Simulation summary

Formula	Space group	Case	Functional	Result	observed
WMoB2	I41md	(110) surface	DFT-r2SCAN	WF 4.74 eV	-
Ni6Cu3Ga2Si	P-3m1	(0001) facet, slab: large	DFT-r2SCAN	DFT-r2SCAN adsorption energy of atomic carbon 4.64 eV; adsorption energy of CH3 calculated with the r²SCAN functional 0.54 eV; atomic carbon adsorption energy minus CH3 adsorption energy from the r²SCAN meta-GGA 4.10 eV	-
CuZn2GaTe4	Pmn2_1	-	DFT-HSE06	computed minimum direct band gap 1.75 eV	-
Hg3(BF4)2F4	P63	-	HSE06+D3	magnetic moment 0.00 Bohr magnetons per atom	-
Co2(SeO3)F2	Pnma	-	r²SCAN+U	volumetric mass density 4.82 g/cm³; decomposition energy ΔE_d (compound minus competing phases) -35 meV atom⁻¹	-
NaInSi2P4	I-4	substitutional B on the Si site	r²SCAN, against HSE06's band edges	defect donor level below the conduction band edge 0.51 eV; acceptor level position above E_v 1.13 eV; depth ΔE of the deepest defect level from the closer of E_c and E_v 0.51 eV	-
NdTaO4	P2_1/c	-	DFT-r2SCAN	ε_∞ 4.66; min ω_opt(Γ) 47 cm-1; maximum phonon frequency ω_max at Γ (with NAC) 862 cm-1; mean polar phonon frequency 125 cm-1	NdTaO4 (M-type fergusonite, I2/a, C2/c): electronic permittivity = 4.57 (ceramic, 300 K, infrared reflectivity fit)
RbAlGeO4	P31c	-	DFT-r2SCAN	magnetic moment 0.00 Bohr magnetons per atom	-
LuHfO3Br	P21/c	-	DFT-r2SCAN	magnetic moment 0.00 Bohr magnetons per atom	-
Sc5Se4S	I4/m	-	DFT-r2SCAN	magnetic moment 0.00 Bohr magnetons per atom	-
Ti6Sn2O	P-3m1	(10-10) facet	DFT-r2SCAN	surface energy 1.50 J/m²	-
CaMg15Ge16AsN31	P1	-	DFT-r2SCAN	formation energy per atom -0.68 eV per atom	-
NaCu3HfSnO6	C2	-	DFT-r2SCAN	volumetric mass density 6.25 g/cm³; E_coh 5.10 eV per atom	-
CsCuHgSnS4	C2	-	r²SCAN+rVV10	B_0 20 GPa	-
CsCl-type RuSi	-	-	r²SCANh	formation energy per atom -0.76 eV per atom	RuSi (phase not stated): formation enthalpy = -84.5 kJ/mol (298 K)
Mn2AlO6	Cmmm	-	DFT-r2SCAN	B_0 234 GPa	-